Calculated properties

We ran GGA-PBE on GaAlAs2 (P3m1) (under biaxial strain of +2.4% in the (0001) plane) and found that its calculated energy band gap is 0.52 eV.

When Ta2Ni3Ga (P6_3/mmc) is calculated with GGA-PBE, the ΔEf is -0.31 eV atom⁻¹.

When Al3InN4 (P-43m) is calculated with GGA-PBE (remark: without LO-TO splitting), the highest optical phonon frequency at Γ is 664 cm⁻¹.

We ran revPBE+D3(BJ) on AlCl3 (C2/m) (ε_biax = +2% in the (001) plane, all other strains zero) and found that its strain energy is 5.398 meV atom⁻¹ and its direction-averaged in-plane stress σip (positive for tension) is 1.935 GPa.

When MgGeN2 (P3m1) (using the MgSiN2 cell parameters) is calculated with SevenNet-l3i5 (machine-learned potential), the stiffness matrix element C44 is 39.91 GPa, the ν_VRH is 0.361, the polycrystalline P-wave velocity is 7.633 km s⁻¹, the aggregate shear-wave velocity VS is 3.555 km s⁻¹ and the elastic-constant Debye temperature TD is 532.5 K.

When Fe6GaSn (P4/mmm) is calculated with SevenNet-0 (machine-learned potential), the lowest optical phonon frequency at Γ (imaginary shown as negative) is 68.63 cm⁻¹.

When LiNO3 (R-3c) is calculated with r²SCAN, the volume per atom is 9.3 Å³/atom.

When Nb3Al5 (Pmmm) (under biaxial strain of -1.5% in the (001) plane) is calculated with GGA-PBEsol (remark: doubtful), the strain energy is 5.621 meV atom⁻¹.

We ran GGA-PBEsol on YTaO4 (P-4m2) and found that its calculated Eg^dir is 2.790 eV. Experiment gives YTaO4 (C2/c) a band gap of 5.0 eV (transmittance).

We ran GGA-PBE on Eu2STe (P4/mmm) (+2% uniaxial strain along [001]) and found that its net magnetization is 3.49 μB per atom.

We ran GGA-PBEsol on CdZnIn4O8 (F-43m) and found that its compression modulus is 145 GPa.

When WNb2ReS8 (Pmm2) (ε_biax = -3% in the (001) plane, all other strains zero) is calculated with GFN1-xTB (tight binding) (remark: doubtful: it relaxed to a cell whose proportions differ from the given one's by over 8%), the density of states N(E) averaged over approximately EF ± 0.4 eV is 0.424 states/eV per atom, the strain energy is 14.88 meV atom⁻¹ and the direction-averaged in-plane stress σip (positive for tension) is -5.703 GPa.

When WVN2 (C2/c) is calculated with r²SCAN, the density of states N(E) averaged over approximately EF ± 0.4 eV is 0.457 states/eV per atom.

We ran WC on a sheet of WMoS4 and found that its calculated energy band gap is 1.71 eV.

When KSrHfBiO6 (F-43m) is calculated with GGA-PBEsol (remark: doubtful), the hole conductivity effective mass (directional harmonic mean) is 1.339 m_0.

When CoAl2O4 (Fd-3m) is calculated with HSE06, the net magnetization is 0.00 μB per atom.

We ran MACE-MPA-0 (machine-learned potential) on MgSnN2 (R3m) (using the MgGeN2 cell parameters) and found that its lowest optical phonon frequency at Γ (imaginary shown as negative) is 86.64 cm⁻¹.

We ran PET-OMAD-S (machine-learned potential) on Pt2Pd2GeSi3 (Pm) (under biaxial strain of +1% in the (001) plane) and found that its strain energy is 1.970 meV atom⁻¹ and its direction-averaged in-plane stress σip (positive for tension) is 2.143 GPa.

We ran revPBE on Mg2CdZnO4 (P3m1) (under biaxial strain of +3.6% in the (11-20) plane) and found that its calculated energy band gap is 0.76 eV.

When V4Co4N (Imm2) is calculated with GGA-PBEsol, the largest N–ligand distance in the first coordination shell is 1.933 Å.

We ran GGA-PBEsol on SiSn (P63mc) and found that its stiffness matrix element C44 is 30.58 GPa, its ν_VRH is 0.244, its empirical Vickers hardness estimate is 5.804 GPa, its polycrystalline P-wave velocity is 5.004 km s⁻¹, its aggregate shear-wave velocity VS is 2.910 km s⁻¹ and its elastic-constant Debye temperature TD is 321.0 K.

We ran GGA-PBEsol on Ge2SbScTe5 (P3m1) (uniaxially strained by +2% along [1-100]) and found that its hole conductivity effective mass (directional harmonic mean) is 0.144 m_0.

When Zr2VCN2 (P3m1) is calculated with GGA-PBE, the density ρ is 6.731 g/cc, the ⟨dNN⟩ is 2.207 Å, the lattice parameter along the a axis is 3.197 Å, the lattice constant c is 7.620 Å and the average nearest-neighbor distance at the 6-coordinate Zr site is 2.277 Å.

We ran PET-OMat-S (machine-learned potential) on Zn3Mg3N4 (P2/m) and found that its lowest optical phonon frequency at Γ (imaginary shown as negative) is 29.66 cm⁻¹.